Crystal  Space group  System  experiment  Method  Atomic volume [A^3/atom]
CsVS2  C2/c  -1% uniaxial strain along [010]  -  PBEsol  28.7
S3Se3Sn5Zn  R3, no. 146  -  -  r2SCAN  30.9
MgAu5As  P4/mmm  -  -  HSE06  18.6
CoFeRhSi  F-43m, no. 216  -  -  rev-vdW-DF2  12.0
double perovskite tricalcium tungstate  -  -  volume 12.91 Å³/atom (diffraction)  PET-OMat-S (machine-learned potential)  13.3
AsBSi2  I-42d, no. 122  -  -  r2SCAN  16.2
HfInS  P4/nmm, no. 129  -  -  r2SCAN  19.9
C4Mo3Nb5  Cm, no. 8  -  -  r2SCAN  13.5
B2GaP3  P3m1, no. 156  under 8 GPa  -  r2SCAN  13.5
Al2Co3InIr3Sc3  Imm2, no. 44  -  -  r2SCAN  14.6
Mg3SeTe2  I-4m2  -  -  PBEsol  30.8
GeSb2Se4  R-3m, no. 166  under 0.5 GPa  -  rVV10  26.6
AgIrSc2  P4/mmm, no. 123  -  -  PBEsol  17.5
zinc-blende AlAs  F-43m  -  volume 22.67 Å³/atom (diffraction)  PBEsol  22.8
NbNi2Si3  Cm  -  -  MS-B86bl  14.1
Hf2Zn  I4/mmm, no. 139  -  -  PBEsol  19.1
Cd4SbSn  P4/mmm, no. 123  -  -  PBEsol  26.7
Mg2Zn2SeTe3  Cm  -  -  PBEsol  28.9
Cl6CsLiTe  P312, no. 149  under 4 GPa  -  r2SCAN  27.1
BCl  P42/nmc  at 0.5 GPa  BCl (P42/nmc) at ambient pressure: volume 22.29 Å³/atom (diffraction)  HSE06+D3  22.1
Al3Cd3OS2Sb3  Cm, no. 8  -  -  HSE06  25.6
MgO8S2Sr  R-3, no. 148  -  -  r2SCAN  11.7
GeIn4O14Si3  Pm, no. 6  -  -  MACE-MPA-0 (machine-learned potential)  12.5
CrCu3  Pm-3m  -  -  PBEsol  12.2
CdCu2SeSiTe3  Cm, no. 8  -3% strain applied along the [100] axis  -  r2SCAN  26.2
marcasite-type ruthenium dinitride  -  -  -  r2SCAN  9.0
Hf2NbN3  Immm  -  -  PET-MAD-S 1.6 (machine-learned potential)  11.4
Ge2Sn3  Imm2, no. 44  -  -  HSE06  30.1
CdBeSSe  Pmn21  +1.6% biaxial strain in the (001) plane  -  PBEsol  20.8
FePtAgNi5  P4/mmm  -  -  HSE06  12.9
LiInGeF6  P312  -  -  PBEsol  15.2
AsPdRu  P4/nmm, no. 129  -  -  LDA  15.1